{"formula": "AlRh4TiZn2", "sg": "P4/mmm, No. 123", "xc": "DFT-PBEsol", "remark": "without LO-TO splitting", "top optical phonon [cm-1]": 328}
{"formula": "ordered Mg0.5Zn0.5Se0.5S0.5", "sg": "P1, No. 1", "case": "lattice fixed to that of MgCdSeS", "xc": "DFT-HSE06", "remark": "without LO-TO splitting", "top optical phonon [cm-1]": 303}
{"formula": "Bi2OSe2", "sg": "C2/m, No. 12", "case": "lattice fixed to that of Bi2OS2", "xc": "rVV10", "remark": "without LO-TO splitting", "top optical phonon [cm-1]": 502}
{"formula": "GeO8Zr3", "sg": "I-42m, No. 121", "xc": "DFT-PBEsol", "remark": "without LO-TO splitting", "top optical phonon [cm-1]": 736}
{"formula": "B8 BaO", "case": "ε_biax = -2% in the (11-20) plane", "xc": "DFT-HSE06", "remark": "without LO-TO splitting", "top optical phonon [cm-1]": 449, "experiment": "unstrained BaO (Fm-3m): highest zone-centre phonon = 146 cm⁻¹ (infrared TO mode)"}
{"formula": "ordered ZnS0.25Se0.5Te0.25", "sg": "Pmm2, No. 25", "xc": "Stillinger-Weber (force field)", "remark": "without LO-TO splitting", "top optical phonon [cm-1]": 428}
{"formula": "ordered In0.8Al0.2P", "sg": "Imm2, No. 44", "xc": "DFT-PBEsol", "remark": "without LO-TO splitting", "top optical phonon [cm-1]": 413}
{"formula": "Cu2HgSeSiTe3", "sg": "Cm, No. 8", "xc": "DFT-r2SCAN", "remark": "without LO-TO splitting", "top optical phonon [cm-1]": 369}
{"formula": "ordered PbSnSeS0.5Te0.5", "sg": "Cm, No. 8", "case": "ε_biax = +3% in the (001) plane", "xc": "DFT-r2SCAN", "remark": "doubtful: the cells may differ in a second way, such as a distortion that only some of them made, so their differences needn't come from the stated change; without LO-TO splitting", "top optical phonon [cm-1]": 174}
{"formula": "Mo4Nb3", "sg": "R-3m, No. 166", "xc": "PET-OMAD-S (machine-learned potential)", "remark": "without LO-TO splitting", "top optical phonon [cm-1]": 238}
{"formula": "fluorite-type Al2Au", "xc": "DFT-HSE06", "remark": "without LO-TO splitting", "top optical phonon [cm-1]": 258}
{"formula": "ordered In0.75Ga0.25As0.25P0.25Sb0.5", "sg": "Cm, No. 8", "xc": "BEEF-vdW", "remark": "without LO-TO splitting", "top optical phonon [cm-1]": 308}
{"formula": "InHCl", "sg": "I4/mmm", "case": "at 6 GPa", "xc": "DFT-r2SCAN", "remark": "doubtful: two programs disagree under PBEsol; without LO-TO splitting", "top optical phonon [cm-1]": 4317}
{"formula": "Cu5NiPt2", "sg": "I4/mmm, No. 139", "case": "ε_biax = -2% in the (100) plane", "xc": "DFT-r2SCAN", "remark": "without LO-TO splitting", "top optical phonon [cm-1]": 278}
{"formula": "CuGeZr", "sg": "P63/mmc, No. 194", "xc": "PET-OMat-S (machine-learned potential)", "remark": "without LO-TO splitting", "top optical phonon [cm-1]": 282}
{"formula": "AuCd", "sg": "Pnma, No. 62", "xc": "DFT-r2SCAN", "remark": "without LO-TO splitting", "top optical phonon [cm-1]": 149}